{"compound": "MnB2", "space_group": "P6/mmm", "method": "DFT (PBEsol)", "formation energy per atom [eV atom⁻¹]": -0.3, "expt.": "formation enthalpy -94.2 kJ/mol, or -0.325 eV/atom (298 K)"}
{"compound": "monoclinic 2,5-dithiobiurea (C2H6N4S2)", "space_group": "P21/c", "method": "rVV10", "cell volume per atom [A^3/atom]": 11}
{"compound": "tetragonal HfAuGeSi", "space_group": "P4/nmm", "system": "fixed HfCuGeSi cell", "method": "OFR2", "density of electronic states g(E) within roughly 0.2 eV on either side of the Fermi level [states/eV per atom]": 0.367}
{"compound": "tetragonal Mg2La2Sb2As", "space_group": "I4/mmm", "method": "r2SCAN meta-GGA", "cell volume per atom [A^3/atom]": 29}
{"compound": "rhombohedral Ag3Co3Al", "space_group": "R3m", "system": "NM calculation", "method": "DFT (PBEsol)", "density of electronic states g(E) within roughly 0.2 eV on either side of the Fermi level [states/eV per atom]": 1.355}
{"compound": "monoclinic ordered AgSbSe0.5S2.5", "space_group": "Cm", "method": "r2SCAN meta-GGA", "density of electronic states g(E) within roughly 0.2 eV on either side of the Fermi level [states/eV per atom]": 0.470}
{"compound": "orthorhombic BaBiCuS2Se", "space_group": "Cmcm", "method": "HSE06 hybrid DFT", "computed energy gap [eV]": 2.2}
{"compound": "tetragonal Nb2TaAu2", "space_group": "I4/mmm", "system": "fixed Nb2VAu2 cell", "method": "HSE06 hybrid DFT", "elastic stiffness constant C33 [GPa]": 319.9, "elastic stiffness constant C44 [GPa]": 90.03, "Poisson's ratio (Hill)": 0.353, "polycrystalline longitudinal elastic wave velocity v_l [km/s]": 4.841, "polycrystalline shear wave velocity [km/s]": 2.306, "Debye characteristic temperature from elastic data [K]": 302.4}
{"compound": "monoclinic C22H14N2O2S", "space_group": "C2/c", "method": "rVV10", "cell volume per atom [A^3/atom]": 10, "expt.": "volume 10.67 Å³/atom (293 K, diffraction)"}
{"compound": "orthorhombic dimolybdenum carbide (Mo2C)", "space_group": "Pbcn", "system": "+1% (100) biaxial strain", "method": "MACE-MPA-0 (machine-learned potential)", "cell volume per atom [A^3/atom]": 13}
{"compound": "tetragonal ordered Cd0.6Hg0.4S0.6Te0.4", "space_group": "I-4m2", "method": "r2SCAN meta-GGA", "remark": "doubtful: the gap is so narrow that the bands may be inverted", "electron band mass [m₀]": 0.04}
{"compound": "YCu2Sn2", "space_group": "P4/nmm", "system": "+2% biaxial strain in the (001) plane, other dimensions held", "method": "HSE06 hybrid DFT", "remark": "doubtful", "density of electronic states g(E) within roughly 0.2 eV on either side of the Fermi level [states/eV per atom]": 0.267}
{"compound": "C9H9ClN2O2", "space_group": "P-1", "system": "+2.4% biaxial strain in the (001) plane", "method": "HSE06+D3(BJ)", "cell volume per atom [A^3/atom]": 10, "expt.": "unstrained C9H9ClN2O2 (P-1): volume 10.20 Å³/atom (298 K, diffraction)"}
{"compound": "triclinic C6Al2Cl10N2S4", "space_group": "P-1", "system": "at 1.5 GPa", "method": "DFT-LDA", "electron band mass [m₀]": 1.35}
{"compound": "CaH2F4", "space_group": "Fddd", "method": "HSE06+BSE", "E_b (lowest direct exciton) [eV]": 1.708, "optical gap (lowest bright exciton) [eV]": 8.434, "index of refraction at 589 nm (excitons included)": 1.450}
{"compound": "γ′-Ni3Al", "space_group": "Pm-3m", "method": "DFT (PBEsol)", "density ρ [g/cm^3]": 7.737, "mean nearest-neighbour distance [angstrom]": 2.488, "a [angstrom]": 3.519, "average of the 12 shortest interatomic distances from the Ni site [angstrom]": 2.488, "expt.": "density 7.5 g/cm³, a = 3.567 Å (L12, polycrystal, X-ray diffraction)"}
{"compound": "rhombohedral Ag2MoBr6", "space_group": "R-3", "system": "+0.5% [11-20] uniaxial strain", "method": "DFT-LDA", "magnetic moment [μ_B/atom]": 0.2}
{"compound": "monoclinic C6H3F3", "space_group": "C2/c", "system": "at 1 GPa", "method": "r2SCAN+D3(BJ)-ATM", "cell volume per atom [A^3/atom]": 10, "expt.": "C6H3F3 (C2/c) at ambient pressure: volume 11.65 Å³/atom (233 K, diffraction)"}
{"compound": "MnFeGe", "space_group": "Pmmn", "system": "+2.4% biaxial strain in the (001) plane", "method": "DFT (PBEsol)", "strain energy [meV atom⁻¹]": 11.30, "avg. in-plane stress (+ = tension) [GPa]": 5.907}
{"compound": "titanium dioxide(B)", "space_group": "C2/m", "method": "DFT (PBEsol)", "remark": "doubtful", "harmonic average of the effective mass of holes over crystal directions [m₀]": 3.810, "expt.": "TiO2 (anatase, I41/amd): hole mass 0.8 m_e"}
{"compound": "orthorhombic Ag5Cu2Au", "space_group": "Amm2", "method": "TM", "remark": "doubtful: it includes the strain energy of another functional's geometry", "formation energy per atom [eV atom⁻¹]": 0.1}
{"compound": "Co6CdCu2Si3", "space_group": "Cmmm", "method": "PET-OMat-S (machine-learned potential)", "softest optical mode frequency at q = 0 (negative if unstable) [cm⁻¹]": 119.5}
{"compound": "tetragonal Ti4RuFe3", "space_group": "I4/mmm", "system": "-2.25% (001) biaxial strain", "method": "DFT (PBEsol)", "density of electronic states g(E) within roughly 0.4 eV on either side of the Fermi level [states/eV per atom]": 0.472, "strain energy [meV atom⁻¹]": 20.44, "avg. in-plane stress (+ = tension) [GPa]": -11.04}
{"compound": "tetragonal Ti4Pt5Al", "space_group": "P4/mmm", "method": "PBEsol+DMFT", "computed energy gap [eV]": 0.0}
{"compound": "MgCd5S3Te3", "space_group": "P3m1", "method": "MACE-MPA-0 (machine-learned potential)", "elastic stiffness constant C44 [GPa]": 12.26, "Poisson's ratio (Hill)": 0.346, "polycrystalline longitudinal elastic wave velocity v_l [km/s]": 3.501, "polycrystalline shear wave velocity [km/s]": 1.700, "Debye characteristic temperature from elastic data [K]": 180.9}
{"compound": "monoclinic ordered BaZnSe1.5S0.5", "space_group": "C2/m", "method": "r2SCAN0", "computed energy gap [eV]": 3.7}
{"compound": "monoclinic BaPtP6", "space_group": "C2/m", "method": "DFT (PBEsol)", "bulk modulus K [GPa]": 51}
{"compound": "triclinic Sr6FeCoC8", "space_group": "P-1", "system": "fixed Ba6FeCoC8 cell", "method": "DFT (PBEsol)", "mean nearest-neighbour distance [angstrom]": 1.943, "Sr-site bond distance averaged over the first neighbor shell [angstrom]": 3.168}
{"compound": "hexagonal tungsten trioxide", "space_group": "P6/mmm", "method": "LAK", "electron band mass [m₀]": 0.31, "expt.": "WO3 (P21/c): electron mass 0.9 m_e (298 K, approximate value)"}
{"compound": "cubic Nb8AlCr3Mo4", "space_group": "Pm-3m", "system": "fixed Nb8Ta3AlMo4 cell", "method": "DFT (PBEsol)", "computed energy gap [eV]": 0.0}
{"compound": "cubic lanthanum disilicate (La2Si2O7)", "space_group": "Fd-3m", "method": "optPBE-vdW", "remark": "doubtful: it includes the strain energy of another functional's geometry", "formation energy per atom [eV atom⁻¹]": -3.1}
{"compound": "tetragonal Fe5Co2Ge", "space_group": "I4/mmm", "method": "PBEsol+DMFT", "maximum long-time d-shell magnetic moment in the paramagnetic phase [μB]": 2.131, "maximum instantaneous local moment of a d shell [μB]": 2.495}